DFT results

Q: What does PBE give for C15 Zn₂Mg in Fd-3m (starting from the Fd-3m phase) (remark: doubtful: it includes the strain energy of another functional's geometry)?
A: The formation energy from the elements is -0.13 eV atom⁻¹.
As measured, Zn2Mg (P63/mmc) has a formation enthalpy of -32.7 kJ/mol (298 K, tin solution calorimetry).

Task: estimate the PBE result for Ga₄PAs₂Sb in Amm2.
Answer: formation energy from the elements -0.27 eV atom⁻¹

Task: estimate the rVV10 result for Ge2V2Te5 in P-3m1 (P-3m1 order with 29% unlike pairs).
Answer: length of lattice vector a 4.124 Å, c-axis length 16.61 Å, density ρ 6.008 g/cm³ and nearest-neighbor distance averaged over all atoms 2.867 Å

Task: estimate the GFN1-xTB (tight binding) result for B₄N₃P in Amm2 (remark: without LO-TO splitting).
Answer: maximum zone-center phonon frequency (no LO-TO splitting) 1571 cm^-1